{"formula": "Al6AgPd5", "sg": "P2/m, monoclinic", "xc": "DFT (r2SCAN)", "ε_2^inter(3 eV)": 11, "ε_2^inter(5 eV)": 5.5}
{"formula": "zinc-blende GaN", "sg": "F-43m", "xc": "DFT (r2SCAN)", "shear modulus of elasticity [GPa]": 113, "Young's modulus [GPa]": 284, "Poisson's ratio ν": 0.26, "ρ [g/cm^3]": 6.11, "modulus of hydrostatic compression [GPa]": 197, "elastic anisotropy (universal index)": 1.0, "lab value": "density = 6.095 g/cm³ (zincblende); GaN (F-43m): Young's modulus = 293 GPa (film, Berkovich nanoindentation); GaN (P63mc): shear modulus = 120 GPa (isotropic average); GaN (hexagonal, P63mc): bulk modulus = 188 GPa; GaN (wurtzite, P63mc): Poisson's ratio = 0.23"}
{"formula": "Ti2RuS4", "sg": "C2/m", "xc": "DFT (r2SCAN)", "bulk modulus B [GPa]": 118}
{"formula": "SrRhPtGa2", "sg": "I-4m2", "xc": "DFT (r2SCAN)", "Rh 4d electron count per atom (filled states)": 8.5, "mean energy of the filled rhodium 4d states measured from the Fermi level [eV]": -2.37, "Pt 5d electron count per atom (filled states)": 9.0, "mean energy of the filled platinum 5d states measured from the Fermi level [eV]": -3.63, "Ga 4s electron count per atom (filled states)": 1.3, "mean energy of the filled gallium 4s states measured from the Fermi level [eV]": -6.72}
{"formula": "Zr5TiIn3", "sg": "P63/mcm", "xc": "DFT (r2SCAN)", "bulk modulus B [GPa]": 103}
{"formula": "Mn5CoO12", "sg": "C2/m, monoclinic", "xc": "r²SCAN+U+rVV10", "dE_g/dP [meV/GPa]": -39.3, "computed band-gap deformation potential dE_g/d ln V [eV]": 1.73, "d ln M/d ln V": 0.12, "modulus of hydrostatic compression [GPa]": 44.1}
{"formula": "Ca2ScPaN4", "sg": "P2/m", "xc": "DFT (r2SCAN)", "atomic volume [Å³/atom]": 14.3}
{"formula": "Cs3Ca2PaTe6", "sg": "C2/m", "xc": "r²SCAN+rVV10 shifted to the HSE06 gap", "index of refraction at 589 nm for light polarized perpendicular to the ab-plane": 2.51, "RI at 589 nm (along a)": 2.64, "refractive index along the b axis at 589 nm": 2.64}
{"formula": "Ti2CuSn", "sg": "P4/mmm", "xc": "DFT (r2SCAN)", "reflectivity (450 nm) [%]": 48, "reflectivity (550 nm) [%]": 48, "reflectivity (633 nm) [%]": 50, "reflectivity (650 nm) [%]": 50}
{"formula": "HfHSeBr", "sg": "R3m, rhombohedral", "xc": "r²SCAN+rVV10 shifted to the HSE06 gap", "lowest photon energy with direct absorption coefficient α_dir ≥ 1 μm⁻¹ [eV]": 3.01, "computed absorption edge offset above E_g [eV]": 0.32, "lowest photon energy with direct absorption coefficient α_dir ≥ 10 μm⁻¹ [eV]": 3.07, "direct absorption coefficient at 589 nm [per μm]": 0.00, "theoretical maximum power conversion efficiency of a 0.5 μm thick solar cell from direct absorption [%]": 3.9}
{"formula": "RuIr", "sg": "P-6m2", "xc": "DFT (r2SCAN)", "bulk modulus B [GPa]": 361}
{"formula": "NbSrBaO4", "sg": "I4mm, tetragonal", "xc": "DFT (r2SCAN)", "average atomic basin volume of barium from Bader analysis [Å^3]": 22.8, "average atomic basin volume of strontium from Bader analysis [Å^3]": 17.6, "average atomic basin volume of niobium from Bader analysis [Å^3]": 9.9, "average atomic basin volume of oxygen from Bader analysis [Å^3]": 14.3}
{"formula": "ZnCuBa2", "sg": "Amm2, orthorhombic", "xc": "DFT (r2SCAN)", "mean Bader charge on barium atoms [e]": 0.97, "mean Bader charge on copper atoms [e]": -1.06, "mean Bader charge on zinc atoms [e]": -0.89}
{"formula": "La4InTe3", "sg": "I4/mmm", "xc": "r²SCAN+rVV10", "shear modulus of elasticity [GPa]": 28.6, "Young's modulus [GPa]": 73.3, "Poisson's ratio ν": 0.28, "ρ [g/cm^3]": 6.40, "modulus of hydrostatic compression [GPa]": 55.5, "elastic anisotropy (universal index)": 2.8}
{"formula": "Ga7NiLa2", "sg": "P4mm, tetragonal", "xc": "DFT (r2SCAN)", "La 5d electron count per atom (filled states)": 2.2, "mean energy of the filled lanthanum 5d states measured from the Fermi level [eV]": -2.61, "La 4f electron count per atom (filled states)": 0.2, "mean energy of the filled lanthanum 4f states measured from the Fermi level [eV]": -1.62, "Ni 3d electron count per atom (filled states)": 8.9, "mean energy of the filled nickel 3d states measured from the Fermi level [eV]": -1.91}
{"formula": "CuSrAs2", "sg": "P4/nmm, tetragonal", "xc": "DFT (r2SCAN)", "perceptual lightness L*": 78, "CIELAB a*": 10, "CIELAB yellow-blue coordinate b*": 25, "chroma in the CIE L*a*b* colour space": 27}
{"formula": "IrNi2Se6", "sg": "C2/m, monoclinic", "xc": "r²SCAN+rVV10", "unscreened plasma energy of the conduction electrons [eV]": 3.05, "lowest principal unscreened plasma frequency [eV]": 2.43, "lowest bulk plasmon energy [eV]": 21.69, "−Re(ε)/Im(ε) at a wavelength of 633 nm": 0.32, "fraction of incident sunlight absorbed by an opaque specimen [%]": 42, "light transmittance τ_v of a 10 nm layer [%]": 28}
{"formula": "CsCu2ICl2", "sg": "P21/m", "xc": "r²SCAN+rVV10 shifted to the HSE06 gap", "n(0)": 1.93, "electronic dielectric constant": 3.72, "index of refraction at 589 nm": 1.98, "Δn(λ → ∞)": 0.048, "birefringence at 589 nm": 0.060, "reciprocal dispersive power": 25}
{"formula": "C12H15NO4S", "sg": "P-1, triclinic", "xc": "r²SCAN+rVV10", "magnitude of C_Q(S) [MHz]": 9.12, "highest NQR transition frequency for S [MHz]": 4.59}
{"formula": "SrIn4Ge2", "sg": "Cmmm", "xc": "DFT (r2SCAN)", "ε_2^inter(0.5 eV)": 107, "ε_2^inter(0.75 eV)": 71, "ε_2^inter(1 eV)": 63, "ε_2^inter(1.25 eV)": 40, "ε_2^inter(1.5 eV)": 32, "ε_2^inter(2 eV)": 25}
{"formula": "Pu2CeSr3N6", "sg": "C2/m, monoclinic", "xc": "DFT (r2SCAN)", "effective hole mass along a direction 20° from the a axis [mₑ]": 0.76, "b-axis hole mass m_h,b [mₑ]": 1.6, "hole effective mass at 20° from the normal to the ab plane [mₑ]": 3.3}
{"formula": "PdMnTe4", "sg": "C2/m, monoclinic", "xc": "r²SCAN+rVV10", "magnitude of C_Q(Pd) [MHz]": 18.3, "highest NQR transition frequency for Pd [MHz]": 5.06}
{"formula": "NpLaBa2S6", "sg": "P21/c, monoclinic", "xc": "r²SCAN+rVV10", "conduction-band effective mass [mₑ]": 47.00}
{"formula": "YLaC", "sg": "P3m1, trigonal", "xc": "r²SCAN+rVV10", "La 5d partial density of states at the Fermi level per eV per La atom": 0.75, "La 4f partial density of states at the Fermi level per eV per La atom": 0.076, "Y 4d partial density of states at the Fermi level per eV per Y atom": 0.79, "C 2p partial density of states at the Fermi level per eV per C atom": 0.13}
{"formula": "K2AuTeO6", "sg": "C2/m", "xc": "DFT (r2SCAN)", "DOS at E_F with SOC [per eV per atom]": 0.34}
{"formula": "TaTi2ZrN4", "sg": "P2/m, monoclinic", "xc": "DFT (r2SCAN)", "E_form [eV/atom]": -1.69}
{"formula": "ZnNa2Si3O8", "sg": "P21, monoclinic", "xc": "DFT (r2SCAN)", "second-order elastic constant C46 [GPa]": -10.8}
{"formula": "SrBa3Sb2O9", "sg": "P-1, triclinic", "xc": "r²SCAN shifted to the HSE06 gap", "n(0)": 1.86, "electronic dielectric constant": 3.44, "index of refraction at 589 nm": 1.88, "Δn(λ → ∞)": 0.013, "birefringence at 589 nm": 0.014, "reciprocal dispersive power": 45}
{"formula": "Zn5MgSc6", "sg": "Immm, orthorhombic", "xc": "DFT (r2SCAN)", "plasma frequency ω_p [eV]": 3.42, "r.m.s. Fermi speed [×10⁵ m/s]": 3.42, "figure of merit ρ_0λ [×10⁻¹⁶ Ω m²]": 15.5, "smallest intraband plasma frequency [eV]": 3.23, "maximum Drude plasma frequency [eV]": 3.55, "ρλ product along the best axis [×10⁻¹⁶ Ω m²]": 14.7}
{"formula": "Hf6BSb2", "sg": "P-62m", "xc": "DFT (r2SCAN)", "interband ε_2 averaged over 800–2500 nm": 30}
{"formula": "SnMg4La5", "sg": "P4/mmm, tetragonal", "xc": "DFT (r2SCAN)", "mean Bader charge on lanthanum atoms [e]": 0.81, "mean Bader charge on magnesium atoms [e]": -0.62, "mean Bader charge on tin atoms [e]": -1.55}
{"formula": "Ga2Pd8Si", "sg": "C2/m, monoclinic", "xc": "DFT (r2SCAN)", "Re ε_r at 633 nm wavelength": -5.1, "imaginary permittivity ε″ at 633 nm": 20}